{"compound": "helvite (Be3Mn4Si3O12S)", "method": "r2SCAN", "a-axis length [Å]": 8.264, "experimental value": "a = 8.291 Å (helvite)"}
{"compound": "Y3Ga5O12", "space_group": "Ia-3d", "method": "PBEsol", "bulk modulus [GPa]": 169, "experimental value": "bulk modulus = 175 GPa (garnet, single crystal, from measured elastic constants, Brillouin scattering)"}
{"compound": "Pd2HfIn", "space_group": "Fm-3m", "method": "r2SCAN, corrected for spin-orbit coupling", "formation energy from the elements [eV/atom]": -0.73}
{"compound": "NiAs-type PtSn", "space_group": "P63/mmc", "method": "PBE", "formation energy from the elements [eV/atom]": -0.57, "experimental value": "formation enthalpy = -117.2 kJ/mol (298 K, direct calorimetry)"}